Simulation summary

Ti2MnFe [P4/mmm] was studied in GGA-PBEsol, where its density of states within about 0.2 eV of the Fermi level equals 0.644 states/eV per atom, its mean Fermi velocity equals 3.841 10⁵ m/s, its spin polarisation near the Fermi level equals -34.59 % and its largest spin moment on one atom equals 0.626 μB.
Experimentally, TaSi2 (P6422) has a volume of 14.47 Å³/atom (diffraction). Within DFT-LDA, TaSi₂ [Fddd, orthorhombic] is found to have a volume of 14 Å³ per atom.
Sn₂Fe₃Mn₃N₂ [P4̄m2, tetragonal] (+1.6% biaxial strain in the (100) plane) was studied in GGA-PBE, where its volume equals 12 Å³ per atom.
Within B3LYP, CdZnTe2 [P-4m2] is found to have a calculated smallest direct gap of 2.093 eV.